Rb2CdF2I2 (I4/mmm), -1% biaxial strain in the (001) plane / r2SCAN / lattice constant a 4.767 Å / lattice constant c 17.49 Å / density 4.805 g/cm³ / mean distance to the nearest neighbour 2.698 Å / shortest distance from Rb to its first shell of neighbours 2.997 Å / longest distance from Rb to its first shell of neighbours 2.997 Å
SiO2 (P6322) / r2SCAN+D3(BJ) / formation energy -3.01 eV/atom [measured: SiO2 (alpha quartz, P3121): formation enthalpy -910.7 kJ/mol (single crystal, 298.15 K)]
Sr2SeI2 (P-3m1) / PET-OMAD-S+D3(BJ) (machine-learned potential) / formation energy -2.07 eV/atom
TaMo8 (I4/mmm), external pressure of 1.5 GPa / MACE-MPA-0 (machine-learned potential) (remark: without LO-TO splitting) / highest zone-center phonon 261 cm-1
CaRuRhP2 (I-4m2) / r2SCAN / resistivity at 300 K 30.4 μΩ cm
WHfMo2S8 (P-6m2) / r2SCAN+D3(BJ) / volume 18.9 Å³/atom
HfIn2Al (I-4m2) / PBEsol / density of states within about 0.2 eV of the Fermi level 0.330 states/eV per atom / mean Fermi velocity 6.730 10⁵ m/s
MgBe2SeS2 (Cc), +2.4% strain along [001], no Poisson relaxation / r2SCAN / lowest optical phonon at the zone centre (negative if imaginary) 96.63 cm⁻¹
Zr4FeNi (P4/mmm) / HSE06 / calculated band gap 0.00 eV
KYS2 (P6_3/mmc), with the lattice vectors of RbYS2 / PBEsol / calculated band gap 2.25 eV [measured: KYS2 (R-3m): optical gap 4.01 eV (at room temperature, from photoluminescence excitation spectra, on an Eu-doped single crystal)]
MnAlH6 (R-3) / PBEsol+SOC / magnetic moment 0.26 μB/atom
Cd2Hg2ZnSe5 (R3m), (10-10) biaxial strain, ε = -1.2% / LDA / energy relative to the unstrained cell 1.661 meV/atom / mean in-plane stress, positive in tension -0.838 GPa